crystal, symmetry, functional, energy of formation [eV per atom], measured
Al₃B₄O₁₂Yb, "R32, #155", DFT-r2SCAN, -3.02, -
ZnCr2Te4, Fd-3m, r²SCAN+rVV10, -0.48, -
CuPt-type As₂GaIn, -, r²SCAN+rVV10, -0.37, -
YbRh2Ge2, I4/mmm, DFT-r2SCAN, -0.91, -
As₃OSr₃Ta, "Pnma, #62", r²SCAN+rVV10, -1.69, -
Rb₂PtS₂ (rubidium platinum sulfide), "Immm, #71", r²SCAN+rVV10, -1.10, -
EuKPS₄, "Pnma, #62", r²SCAN+rVV10, -1.35, -
Ba2LaAsO6, Fm-3m, DFT-r2SCAN, -2.76, -
NpCl3, P63/m, r²SCAN+rVV10, -2.53, "formation enthalpy = -904 kJ/mol, or -2.34 eV/atom (hexagonal, 298 K)"
Ba6SnNb4O18, R-3m, DFT-r2SCAN, -3.09, -
Li₂UBr₆ (lithium uranium bromide), "P-31c, #163", r²SCAN+rVV10, -1.67, -
Sr₃Be₂O₅ (strontium beryllium oxide), "P2₁/c, #14", DFT-r2SCAN, -2.98, -
C14H8Ag2N8, P-1, r²SCAN+rVV10, 0.16, -
BaSr₂V₂O₈ (barium strontium vanadium oxide), "R-3m, #166", DFT-r2SCAN, -3.13, -
InO₉P₃, "Cc, #9", DFT-r2SCAN, -2.27, -
GaAlF6, R-3, DFT-r2SCAN, -3.38, -
Ti4N3, Cmmm, DFT-r2SCAN, -1.75, -
Ce4As3, I-43d, r²SCAN+rVV10, -1.45, -
Ta2Si, I4/mcm, DFT-r2SCAN, -0.61, formation enthalpy = -127 kJ/mol (298 K)
AlHf₂N MAX phase, -, DFT-r2SCAN, -1.17, -
BBa₃O₇P, "P6₃mc, #186", DFT-r2SCAN, -3.06, -
MgZrN2, Pnma, DFT-r2SCAN, -1.57, -
Gd₄Zr₃O₁₂ (gadolinium zirconium oxide), "P1, #1", DFT-r2SCAN, -3.76, -
defect chalcopyrite HgIn2Te4, I-4, r²SCAN+rVV10, -0.38, -
Se₂Sr₃Te, "P-3m1, #164", r²SCAN+rVV10, -2.26, -
GeNa₂O₃, "Cmc2₁, #36", DFT-r2SCAN, -1.95, -
O₈P₂SrV, "C2/m, #12", r²SCAN+U, -2.80, -
Co3(C2O4)(SeO3)2, C2/m, r²SCAN+U, -1.20, -
BaSn2O3, C2/c, DFT-r2SCAN, -1.97, -
BBeLiO₃, "P-1, #2", DFT-r2SCAN, -2.69, -
CdCl2-type I₂Ni, -, r²SCAN+U+rVV10, -0.28, "formation enthalpy = -96.42 kJ/mol (298.15 K, value selected in a critical review of measurements)"
BiTeS, C2/m, r²SCAN+rVV10, -0.28, -